Computed values

SrMgGe (Pnma, #62) | r²SCAN | D_calc: 3.967 g/cm3 | mean distance to the closest neighbouring atom: 2.953 angstrom | unit cell dimension a: 7.840 angstrom | b-axis lattice constant: 4.613 angstrom | unit cell dimension c: 8.543 angstrom | average distance from Ge to its 9 nearest neighbors: 3.114 angstrom; vs experimental value: a = 7.8, b = 4.56, c = 8.55 Å (on the paper's own axes)
PdAu2Zn2 (R-3m, #166), at p = 6 GPa | HSE (remark: without LO-TO splitting) | maximum zone-center phonon frequency (no LO-TO splitting): 191 1/cm
BaSnO3 (Imma) | HSE | calculated energy band gap: 2.60 eV; vs experimental value: BaSnO3 (perovskite, Pm-3m): band gap 3.1 eV
NbV3Pd8 (C2/m, #12), at the lattice parameters of Ta3NbPd8 | PET-OMat-S (machine-learned potential) (remark: without LO-TO splitting) | maximum zone-center phonon frequency (no LO-TO splitting): 187 1/cm
Bi2STeSe (P2/m) | r²SCAN | hole conductivity effective mass (directional harmonic mean): 0.210 m_e
Na8SeO3 (Pm-3m, #221) | GGA-PBEsol | average ε_∞: 3.678 | orientationally averaged refractive index in the long-wavelength limit: 1.918 | n_e − n_o: 0.000
NbRuZn2 (P4/mmm, #123) | HSE (remark: without LO-TO splitting) | maximum zone-center phonon frequency (no LO-TO splitting): 267 1/cm
SrLuAgSe3 (Cmcm, #63), at the lattice parameters of SrLaAgSe3 | GGA-PBEsol (remark: without LO-TO splitting) | maximum zone-center phonon frequency (no LO-TO splitting): 171 1/cm
TiPdNiSn (F-43m, #216) | HSE | calculated energy band gap: 0.00 eV
zircon ScVO4, at p = 6 GPa | TASK | calculated energy band gap: 3.49 eV; vs experimental value: ScVO4 (I41/amd) at ambient pressure: optical gap 3.49 eV (77 K, lowest band of the luminescence excitation spectrum)
BaMg6In2 (P4/mmm, #123) | PET-OMat-S (machine-learned potential) | G_VRH: 18.67 GPa | Young's modulus (Voigt–Reuss–Hill average): 46.91 GPa | single-crystal elastic constant C11: 56.00 GPa | single-crystal elastic constant C12: 19.60 GPa | single-crystal elastic constant C13: 24.49 GPa | single-crystal elastic constant C33: 41.37 GPa
Al2GaAs3 (R3), on the lattice of Al2GaP3 | GGA-PBEsol (remark: without LO-TO splitting) | maximum zone-center phonon frequency (no LO-TO splitting): 406 1/cm